First-principles data

CN in #58 (4 GPa) was studied in TASK, where its calculated bandgap energy equals 4.40 eV.
Within HSE06 hybrid DFT, Cs₂PdS₂ in #36 (-2.4% (100) biaxial strain) is found to have a calculated bandgap energy of 2.22 eV.
Mn₂Cl₂BrI in #8 (uud state) was studied in HSE06 hybrid DFT, where its calculated bandgap energy equals 3.27 eV.
Mn5Co6Ge in Immm was studied in r2SCAN meta-GGA, where its calculated bandgap energy equals 0.00 eV.
Within HSE06 hybrid DFT, V₂ZrCo₃ in #123 is found to have a calculated bandgap energy of 0.00 eV.
SrAuBi in #160 was studied in r2SCAN+SOC, where its calculated bandgap energy equals 0.00 eV.
Within r2SCAN+SOC, UCoGa₅ in #123 (+3% strain applied along the [001] axis) is found to have a calculated bandgap energy of 0.00 eV. As measured, unstrained UCoGa5 (P4/mmm) has a band gap of 0 eV (a metal, no gap).
Within HSE06 hybrid DFT, Ca₄BiSe₂Cl in #139 is found to have a calculated bandgap energy of 1.93 eV.
Within HSE06 hybrid DFT, K₂Li₂HfSe₄ in #12 is found to have a calculated bandgap energy of 1.90 eV.
Within HSE06+D3, CO₂ (carbon dioxide) in #62 is found to have a calculated bandgap energy of 8.37 eV.
SrCaCd₄Al₄N₈ in #1 was studied in HSE06 hybrid DFT, where its calculated bandgap energy equals 1.76 eV.
Within r2SCAN meta-GGA, Ta8Hg in I4/mmm (on the lattice of Ta8Zn) is found to have a calculated bandgap energy of 0.00 eV.
Within HSE06 hybrid DFT, Cu₄AlInS₆ in #8 (-2% strain applied along the [001] axis) is found to have a calculated bandgap energy of 0.00 eV.
Within WC, TiPdGe in #189 (+2% strain applied along the [1-100] axis) is found to have a calculated bandgap energy of 0.00 eV.
CaRhO₆Br in #149 (+2.4% biaxial (0001) strain at constant perpendicular cell length) was studied in B1WC, where its calculated bandgap energy equals 2.20 eV.
vacancy-ordered double perovskite cesium hexaiodoplatinate (+1.5% (111) biaxial strain) was studied in DFT-LDA, where its calculated bandgap energy equals 0.46 eV. In the lab, unstrained Cs2PtI6 (Fm-3m) shows an optical gap of 1.3 eV (powder, UV-vis-NIR with integrating sphere).